Simulation summary

Task: estimate the DFT (r2SCAN) result for Cu in dilute solid solution in tetragonal Ir1 Os4 [I4/m].
Answer: Cu solution energy E_sol 0.78 eV, Cu solution enthalpy at saturation 0.78 eV, volume change per Cu solute atom -1.3 Å³ and excess of the dissolution enthalpy at saturation over its element-referenced value 0.00 eV

Task: estimate the DFT (r2SCAN) result for a monoclinic Au4 Hf1 Pd2 Zr1(11-1) slab [P2/c].
Answer: vacuum work function 4.82 eV

Q: What does DFT (r2SCAN) give for W5Mo2Ge2 [I4/mmm]?
A: The net magnetization is 0.00 μB/atom.

Task: estimate the HSE06+D3 result for orthorhombic copper difluoride (CuF2) [Fmm2].
Answer: mean atomic volume 12.1 Å3/atom
Experiment gives CuF2 (P21/c) a volume of 11.57 Å³/atom (diffraction).

Q: What does DFT (r2SCAN) give for a tetragonal Be4 Ni1 Pd3(104) slab [P4/mmm] (treated as non-magnetic)?
A: The vacuum work function is 5.02 eV.

Task: estimate the RPBE result for an orthorhombic Ca2 Cu2 Ni1(010) slab [Cmcm].
Answer: ΔE_ads of undissociated N2 at the RPBE level -0.30 eV

Task: estimate the DFT (r2SCAN) result for hexagonal Ba5 I2 O9 Ta2 [P6_3/mmc].
Answer: formation energy per atom -3.08 eV/atom

Task: estimate the DFT (r2SCAN) result for the (01-12) surface of TiGeF6 [R3].
Answer: surface energy per unit area 0.15 J/m2

Q: What does DFT (r2SCAN) give for hexagonal In1 Pa1 Pt2 [P6_3/mmc]?
A: The mean atomic volume is 20.4 Å3/atom.

Q: What does DFT (r2SCAN) give for CaGaAlSiN4 [P31]?
A: The bulk modulus K is 178 GPa.

Task: estimate the DFT (r2SCAN) result for triclinic O10 Si2 Sn1 Sr2 Zr1 [P-1].
Answer: shear elastic modulus 57 GPa and Young's modulus 147 GPa

Task: estimate the DFT (r2SCAN) result for tetragonal Au1 Ga5 Ti2 [P4/mmm].
Answer: net magnetization 0.00 μB/atom

Task: estimate the HSE06+D3 result for Bi3Al3W2Se13 [P312].
Answer: formation energy per atom -0.58 eV/atom

Task: estimate the r²SCAN+U result for triclinic Ni7 O10 Sc2 [P-1].
Answer: shear elastic modulus 96 GPa and Young's modulus 245 GPa

Q: What does r²SCAN+rVV10 give for rhombohedral Mo3 Pd1 S14 W4 [R3]?
A: The mean atomic volume is 18.7 Å3/atom.

Q: What does DFT (r2SCAN) give for rhombohedral Ca7 F48 Ge1 Nb8 [R3m] (remark: the magnetic order is undecided)?
A: The net magnetization is 0.12 μB/atom.

Q: What does r²SCAN+U+rVV10 give for MnHAsO4·H2O [P21]?
A: The exfoliation energy is 34.8 meV Å⁻².

Q: What does DFT (r2SCAN) give for tetragonal Ba2 K1 O5 P1 [I4/mcm]?
A: The net magnetization is 0.00 μB/atom.

Task: estimate the DFT (r2SCAN) result for O in dilute solid solution in orthorhombic C1 Hf1 Ta1 [Pnma].
Answer: heat of solution of oxygen on the carbon sublattice -4.70 eV, ΔH_sol(O on C site) at saturation 0.95 eV and relaxation volume of O on the C site -2.9 Å³

Task: estimate the DFT (r2SCAN) result for trigonal As1 Bi1 O6 Si1 [P312].
Answer: shear elastic modulus 95 GPa and Young's modulus 242 GPa

Task: estimate the DFT (r2SCAN) result for WRu [C2/m].
Answer: mass density 15.97 g/cm3, energy of cohesion 6.98 eV/atom and D(EF) 0.732 per eV per atom

Task: estimate the DFT (r2SCAN) result for La2Rh2In [P4/mbm].
Answer: mass density 8.50 g/cm3, energy relative to the most stable decomposition products 37 meV atom⁻¹, energy of cohesion 5.01 eV/atom and D(EF) 0.56 per eV per atom

Q: What does DFT (r2SCAN) give for an orthorhombic Ge1 Ir1(011) slab [Pnma]?
A: The r2SCAN energy change on adsorption of H2O without dissociation is -0.41 eV.

Q: What does r²SCAN+rVV10 give for the (100) surface of Ba4Bi2Te [I-42d]?
A: The E_vac − E_VBM is 3.57 eV.